Q: What does PBE give for the (010) surface of HfTi3N4 (C2/m) (7.6 Å film)?
A: The computed electronic band gap is 0.00 eV.

Q: What does SCAN give for PbCdS₂ (10-10) (R-3m, rhombohedral) (3.5 Å film)?
A: The computed electronic band gap is 0.81 eV.

As measured, Mo0.5W0.5Se2 (monolayer, P63/mmc) has an optical gap of 1.65 eV (monolayer, 12 K, photoluminescence).
Q: What does optB88-vdW give for WMoSe4 (Pmma)?
A: The computed electronic band gap is 0.83 eV.

Experiment gives bulk NbP (non-centrosymmetric tetragonal, I41md) a band gap of 0 eV (metallic, no gap).
Task: estimate the LAK result for NbP (1 1 0) (I4₁md, tetragonal) (8.2 Å film) (remark: doubtful: so small a gap may close between the k-points).
Answer: computed electronic band gap 0.09 eV

Q: What does PBE+D4 give for ordered BeSe₀.₂₅S₀.₇₅ (P-43m, cubic)?
A: The computed electronic band gap is 2.66 eV.

Task: estimate the HSE06@PBE result for the (11-20) surface of GaAlN2 (P3m1) (6.3 Å film).
Answer: computed electronic band gap 3.53 eV

In the lab, InN (F-43m) shows a band gap of 0.61 eV (zincblende, direct).
Task: estimate the HSE06 result for cubic InN.
Answer: computed electronic band gap 0.48 eV

In experiments on Hf0.5Ti0.5O2 (orthorhombic, Pbcn), the optical gap is 3.42 eV (nanostructure, nanocrystalline sputtered film, allowed indirect transition, optical transmission).
Q: What does WC give for ordered Hf₀.₅Ti₀.₅O₂ (1 0 0) (Pmma, orthorhombic) (7.8 Å film)?
A: The computed electronic band gap is 2.29 eV.

Experimentally, MgGeN2 (Pna21) has a band gap of 4.28 eV (film, optical transmittance).
Task: estimate the PBEsol result for the (10-10) surface of MgGeN2 (R-3m) (3.4 Å film).
Answer: computed electronic band gap 0.00 eV

Task: estimate the PBEsol result for the (110) surface of Ta2GaAl (Pmmm) (9.3 Å film).
Answer: computed electronic band gap 0.00 eV

Q: What does HSE06 give for B₂NP (11-20) (R3m, rhombohedral) (5.8 Å film)?
A: The computed electronic band gap is 2.03 eV.

Q: What does PBE give for beta-Y₂Si₂O₇ (1 1 0) (16.3 Å film)?
A: The computed electronic band gap is 4.24 eV.

Task: estimate the GW (G0W0 from PBE) result for NaH (Fm-3m, cubic).
Answer: computed electronic band gap 6.14 eV

Task: estimate the r²SCAN result for Si₂GeN₄ (P2₁/m, monoclinic).
Answer: computed electronic band gap 4.28 eV

Q: What does revPBE give for CaInAl₂As (11-20) (P3m1, trigonal) (8.8 Å film)?
A: The computed electronic band gap is 0.00 eV.

Q: What does PBEsol give for Ca₃Au (0 1 0) (Pnma, orthorhombic) (14.6 Å film)?
A: The computed electronic band gap is 0.00 eV.